Computed values

When GeSi5N8 (I-4) is calculated with RPBE, the theoretical direct band gap is 4.069 eV. In the lab, C (Fd-3m) shows a smallest direct gap of 7.2 eV (diamond, 298 K). When diamond (carbon) is calculated with HSEsol, the theoretical direct band gap is 6.988 eV. When hexagonal ScAl₃C₃ (P6₃/mmc) is calculated with HSE03 (remark: doubtful: the step to a band edge, which was taken from another method's bands, may not hold here), the theoretical direct band gap is 2.172 eV. We ran DFT-PBEsol on monoclinic SnPb₃Se₂Te₂ (Pm) and found that its theoretical direct band gap is 0.292 eV. We ran HSE06@PBE on monoclinic AlB₅N₆ (Cm) and found that its theoretical direct band gap is 7.128 eV. In experiments on unstrained AgCl (Fm-3m), the smallest direct gap is 5.15 eV (single crystal, direct transition at zone centre). We ran PBEsol0 on rock-salt AgCl (Fm-3m) (+3.38% shear strain between [110] and [001]) and found that its theoretical direct band gap is 4.636 eV. We ran DFT-r2SCAN on Hf2GeSiO8 (Cmm2) (+1.8% shear strain between [001] and [100]) and found that its theoretical direct band gap is 3.448 eV. We ran HSE06@PBE on CdZnTe2 (Pmn21) (+2% biaxial strain in the (001) plane, other dimensions held) and found that its theoretical direct band gap is 1.483 eV. When monoclinic HfPtS₄ (P2/m) (-1.2% isotropic strain within the (100) plane) is calculated with PBE+D3(BJ), the theoretical direct band gap is 0.879 eV. As measured, SrHfO3 (Pnma) has a band gap of 6.1 eV (film, spectroscopic ellipsometry). We ran DFT-r2SCAN on tetragonal strontium hafnate (I4/mcm) (pressurized to 2.5 GPa) and found that its theoretical direct band gap is 4.763 eV. Experimentally, Ta2O5 (Amm2) has a band gap of 4.0 eV (powder, diffuse reflectance). We ran r²SCANh on tetragonal tantalum pentoxide (I4/mmm) and found that its theoretical direct band gap is 2.864 eV. We ran DFT-PBEsol on rhombohedral Li₂BiNbO₆ (R3) (+1.5% [0001] uniaxial strain) and found that its theoretical direct band gap is 1.630 eV. We ran HSE06@PBE on monoclinic SnSiSe₄ (C2) (biaxially strained by +1% in the (001) plane, cell otherwise fixed) and found that its theoretical direct band gap is 1.783 eV. As measured, ZrTiO4 (alloy, Pbcn) at ambient pressure has a band gap of 3.65 eV (diffuse reflectance at room temperature). When ZrTiO4 (P-4m2) (at 8 GPa) is calculated with DFT-PBEsol, the theoretical direct band gap is 2.494 eV. When unstrained CaSe (NaCl structure, Fm-3m) is measured, the smallest direct gap is 4.9 eV (2 K, at X). We ran DFT-PBEsol on B1 calcium selenide (sheared by +1.12% between the [001] and [110] axes) and found that its theoretical direct band gap is 2.809 eV. In experiments on unstrained ZrO2 (monoclinic, P21/c), the smallest direct gap is 5.3 eV (electron energy loss spectroscopy). We ran HSE06@PBE on anatase-type ZrO2 (I41/amd) (-0.5% uniaxial strain along [001]) and found that its theoretical direct band gap is 6.105 eV. When orthorhombic SnSi₂O₆ (C222) (constrained to the GeSi₂O₆ lattice) is calculated with HSE06@PBE, the theoretical direct band gap is 5.232 eV. When tetragonal GaScAl₂O₆ (I4̄2m) is calculated with DFT-PBE, the theoretical direct band gap is 2.298 eV. We ran DFT-PBE on Cd4SeS3 (P-43m) and found that its theoretical direct band gap is 0.974 eV. When hexagonal GaBN₂ (P6̄m2) is calculated with DFT (LDA), the theoretical direct band gap is 2.437 eV. When rhombohedral Ga₅AlN₆ (R3) (-0.8% isotropic strain within the (0001) plane) is calculated with r²SCAN+rVV10, the theoretical direct band gap is 2.758 eV. We ran DFT-HSE06 on a sheet of HfSnS4 and found that its theoretical direct band gap is 1.869 eV. When trigonal YAlN₂ (P3m1) is calculated with DFT-HSE06, the theoretical direct band gap is 3.620 eV. When trigonal GaAlSb₂ (P3m1) (-1% isotropic strain within the (112̄0) plane) is calculated with B3LYP, the theoretical direct band gap is 1.186 eV.